Calculated properties

L12 TiPd₃ (space group Pm3̄m), +0.8% strain applied along the [001] axis | SevenNet-0 (machine-learned potential) | volume: 15.2 Å³/atom; vs measured: unstrained TiPd3 (Pm-3m): volume 13.94 Å³/atom (diffraction)
hexagonal WC (space group P-6m2), at 2.5 GPa | PET-OMat-S (machine-learned potential) | volume: 10.5 Å³/atom; vs measured: WC (P-6m2) at ambient pressure: volume 10.38 Å³/atom (diffraction)
In₂AlNP₂ (space group Imm2) | PBEsol | volume: 19.6 Å³/atom
wurtzite SiGe (space group P63mc), +1.2% biaxial strain in the (0001) plane | Tersoff (force field) | volume: 21.7 Å³/atom